Y2TeS (space group R3m)
functional: r²SCAN+rVV10
atomic volume: 24.7 Å³ per atom

Mn₃BaAs₃ (space group P6₃/m, hexagonal)
functional: PET-OMat-S (machine-learned potential)
atomic volume: 20.1 Å³ per atom

Al₆CuNiPt₂ (space group P3m1, trigonal)
functional: MACE-MPA-0 (machine-learned potential)
atomic volume: 15.3 Å³ per atom

Co₂YbSi₂ (space group Fmmm, orthorhombic)
functional: r²SCAN
atomic volume: 14.4 Å³ per atom

Y2Zn2Pb (space group P4/mbm)
functional: r²SCAN
atomic volume: 23.2 Å³ per atom

D024 Pt₃Zr
functional: r²SCAN
atomic volume: 16.3 Å³ per atom
lab value: Pt3Zr (Pm-3m): volume = 15.88 Å³/atom (diffraction)

Ru₃Mo (space group Cmcm, orthorhombic)
functional: PBEsol
atomic volume: 13.8 Å³ per atom

GaAgMgCa (space group F4̄3m, cubic)
functional: PBEsol
atomic volume: 20.6 Å³ per atom